Q: What does DFT-PBEsol give for rhombohedral Mg2Zn5S7 (space group No. 160)?
A: The mean long-wavelength refractive index is 2.335 and the linear birefringence (e-ray index minus o-ray index) is -0.021.

Q: What does DFT-PBEsol give for tetragonal Al4PAs3 (space group No. 115)?
A: The mean long-wavelength refractive index is 3.037.

Task: estimate the DFT-r2SCAN result for triclinic RbSnAlF6 (space group No. 1).
Answer: mean long-wavelength refractive index 1.540

Q: What does DFT-PBEsol give for rhombohedral BaMgTe2 (space group No. 166)?
A: The mean long-wavelength refractive index is 2.785.

Q: What does DFT-PBEsol give for tetragonal Cs3KSe2 (space group No. 115)?
A: The mean long-wavelength refractive index is 1.903.

Task: estimate the DFT-PBEsol result for trigonal BaZnOTe (space group No. 156).
Answer: mean long-wavelength refractive index 2.545

In the lab, ZnGeN2 (alloy, P63mc) shows a refractive index of 2.35 (film, at 632.8 nm, rutile prism coupling).
Task: estimate the DFT-PBEsol result for ZnGeN2 (space group I-42d).
Answer: mean long-wavelength refractive index 2.478

Task: estimate the DFT-PBEsol result for GaAl2BN4 (space group I-4).
Answer: mean long-wavelength refractive index 2.264 and linear birefringence (e-ray index minus o-ray index) 0.015

Q: What does DFT-PBEsol give for tetragonal In3GaAl2P6 (space group No. 115)?
A: The mean long-wavelength refractive index is 3.164.

Q: What does DFT-PBEsol give for tetragonal GaAsS4 (space group No. 82)?
A: The mean long-wavelength refractive index is 2.531.

Task: estimate the DFT-PBEsol result for trigonal MgAs2O6 (space group No. 162).
Answer: mean long-wavelength refractive index 1.931 and linear birefringence (e-ray index minus o-ray index) -0.229

Q: What does DFT-PBEsol give for orthorhombic La4Se3O4 (space group No. 38) (remark: doubtful)?
A: The mean long-wavelength refractive index is 3.225.

Task: estimate the DFT-PBEsol result for YLuGe2O7 (space group C2).
Answer: mean long-wavelength refractive index 1.897

Task: estimate the DFT-PBEsol result for trigonal Sc2InGa3N6 (space group No. 164).
Answer: mean long-wavelength refractive index 3.034

Q: What does r²SCAN+D4 give for monoclinic TlLiZn3O4 (space group No. 8) (constrained to the TlLiCd3O4 lattice)?
A: The mean long-wavelength refractive index is 2.169.

Task: estimate the DFT-PBEsol result for tetragonal RbKZnO2 (space group No. 107).
Answer: mean long-wavelength refractive index 1.720

Q: What does DFT-PBEsol give for YInO2S (space group P4mm)?
A: The mean long-wavelength refractive index is 2.264.

Task: estimate the DFT-PBEsol result for orthorhombic Ca3SnSe4 (space group No. 65).
Answer: mean long-wavelength refractive index 2.767

Task: estimate the DFT-PBEsol result for trigonal Sr2CaSe3 (space group No. 164).
Answer: mean long-wavelength refractive index 2.359 and linear birefringence (e-ray index minus o-ray index) 0.003

Q: What does DFT-PBEsol give for Ba2GaNbO6 (space group Fm-3m)?
A: The mean long-wavelength refractive index is 2.261 and the linear birefringence (e-ray index minus o-ray index) is 0.000.

Q: What does DFT (LDA) give for Sr4AsBiO (space group I4mm) (remark: doubtful)?
A: The mean long-wavelength refractive index is 3.134.

Q: What does DFT-PBEsol give for tetragonal ScGa5N6 (space group No. 115)?
A: The mean long-wavelength refractive index is 2.494.

Task: estimate the DFT-PBEsol result for tetragonal Ga5P4As (space group No. 119).
Answer: mean long-wavelength refractive index 3.343

Q: What does DFT-PBEsol give for rhombohedral Ba2HgO3 (space group No. 166)?
A: The mean long-wavelength refractive index is 2.021 and the linear birefringence (e-ray index minus o-ray index) is 0.204.